r2SCAN run on In3Pd12Sb (P4/mmm, #123), neutral palladium-site vacancy (V_Pd) (site 5 of 5), 32-atom cell finished: mean outward shift of the defect site's first shell of neighbours = -0.046 Å, largest shift of a host atom = 0.230 Å
rVV10 run on MoS3SeW (Pmn21, #31), free-standing 2D crystal, 1 layer finished: mean electron mass = 0.45 electron masses
r2SCAN run on Cr3N8Ti5 (P4mm, #99) finished: energy of formation = -1.5 eV per atom
optB86b-vdW run on Se4TaW (Pmma, #51), free-standing 2D crystal, 2 layers finished: density of states within about 0.2 eV of the Fermi level = 0.534 states/eV per atom
PET-OMat-S (machine-learned potential) run on Sc4In3N7 (Immm), neutral Sc vacancy (site 1 of 2), 28-atom cell, from the pure elements finished: defect formation energy = 8.7 eV
r²SCAN+rVV10 run on CuPdZn2 (P4/mmm, #123), neutral copper antisite on the zinc site (Cu_Zn), 32-atom cell, from the pure elements finished: defect formation energy = 0.3 eV
SevenNet-0 (machine-learned potential) run on KNa2ScI6 (R3), neutral Na vacancy (site 1 of 2), 30-atom cell, from the pure elements finished: defect formation energy = 1.9 eV
r²SCAN+D3(BJ)-ATM run on CuIrS2 (P21/m, #11), platinum substitutional on iridium (Pt_Ir), 1 in 8 finished: substitution energy = 0.8 eV
HSE06+D3 run on AgGaP2S5Se (P1, #1) finished: density = 3.729 g/cm³, mean distance to the nearest neighbour = 2.151 Å, lattice constant a = 6.053 Å, lattice constant b = 6.106 Å, lattice constant c = 6.907 Å, mean distance from S to its nearest neighbour = 2.022 Å
PBEsol run on PbSe2 (I4/mcm) finished: energy of formation = -0.3 eV per atom
PET-MAD-S 1.6 (machine-learned potential) run on Cd3Mg2Se3Te2 (R3m, #160) finished: lowest optical phonon at the zone centre (negative if imaginary) = 24.74 cm⁻¹
r2SCAN run on KO4S (P-1, #2) finished: lattice constant a = 5.096 Å, lattice constant b = 5.517 Å, lattice constant c = 7.044 Å [measured: a = 5.115 Å (single crystal, single-crystal X-ray diffraction, on the paper's own axes)]
HSE06 run on InGa3As3Sb (P3m1), Sn substituting for As (next to 3 Ga and 1 In), 1 in 12 finished: calculated gap between filled and empty levels = 0.000 eV
HISS+SOC run on BaGa3 (P63/mmc, #194), (10-11) face, 3.6 Å film (remark: doubtful: this k-mesh is coarse for a metal) finished: electron affinity = 3.6 eV
r2SCAN run on Ca3Se4Sn (P4/mmm, #123), (110) face, 14.7 Å film finished: surface energy = 0.4 J/m²
HSE06 run on Al5B2N7 (R3m, #160), silicon substitutional on boron (Si_B) (site 2 of 2), 25% Si finished: calculated widest gap near the Fermi level = 1.330 eV, calculated gap between filled and empty levels = 0.000 eV